* eta-Ni2Ti4O: PBEsol+DMFT at 600 K with a fixed double counting magnetic ions' share of the states at the poorer edge of the gap by DMFT, taken as 0 if there is no gap or a wide band sets it 0.00 %
* AgCd2InSe4 (I-42m), (102) surface: r2SCAN+rVV10 ionization energy 5.79 eV
* YBiP2O8 (#119): DFT-r2SCAN calculated band gap 5.44 eV
* Li4Fe3GaO8 (P-4m2): the RPA on the spins' coupling (on r2SCAN+U's orbitals) lead of parallel spins by the RPA -146 meV per magnetic atom
* Ag2PbP2O7 (P-1): DFT-r2SCAN energy of formation -1.75 eV/atom
* CsTaP2O8 (001) surface (#12): r2SCAN+rVV10 ionization energy 5.75 eV
* V5Li3O10 (#1): r2SCAN+U (remark: the magnetic order is undecided) net moment 0.00 μB/atom
* elpasolite GaNaRb2F6: DFT-r2SCAN shear modulus 29 GPa, Young's modulus 73 GPa
* LiCaNiH6 (F-43m): DFT-r2SCAN (remark: the crystal is unstable) energy to give off H2 -0.46 eV per molecule
* Mn3(AsO4)2 (P21/c): r2SCAN+U bulk modulus 80 GPa
* NbZr5C6 (#12): DFT-r2SCAN density 6.76 g/cm³, energy above competing phases -7 meV/atom, cohesive energy 7.67 eV/atom, states at Fermi level 0.18 per eV per atom
* BeSiAsP (#9): DFT-HSE06 calculated band gap 1.69 eV
* CoPS (#198): r2SCAN+rVV10 net moment 0.00 μB/atom
* AgCo2Tm5 (#140): DFT-r2SCAN volume 22.1 Å³/atom
* CdAgNaS2 (#156): r2SCAN+rVV10 calculated band gap 0.35 eV
* La2Ni4AlSi3 (P-4m2), (103) surface, no spin: DFT-r2SCAN surface energy 1.37 J/m2
* FeCuBi2O6 (#146): DFT (HSE06) band gap of the HSE06 run from which G0W0 starts 1.28 eV
* GaCdSbS (#160): DFT-HSE06 calculated least direct gap 0.87 eV, calculated band gap with spin-orbit coupling 0.65 eV
* MnNi5 (Cmmm), (010) surface: DFT-r2SCAN work function 4.64 eV
* Magnéli phase V5O9 (P-1): DFT-HSE06 calculated least direct gap 1.58 eV, density 4.67 g/cm³, energy above competing phases 12 meV/atom; vs lab value: band gap = 0.2 eV
* CuSr2F6 (#64): r2SCAN+U volume 14.9 Å³/atom; vs lab value: volume = 14.88 Å³/atom (diffraction)
* In2ZnY3 (#123): DFT-r2SCAN volume 25.1 Å³/atom
* LiMgAs (P4/nmm): r2SCAN+rVV10 energy of formation -0.86 eV/atom
* BaN3Cl (#11): DFT-r2SCAN density 3.67 g/cm³, energy above competing phases 20 meV/atom, cohesive energy 4.62 eV/atom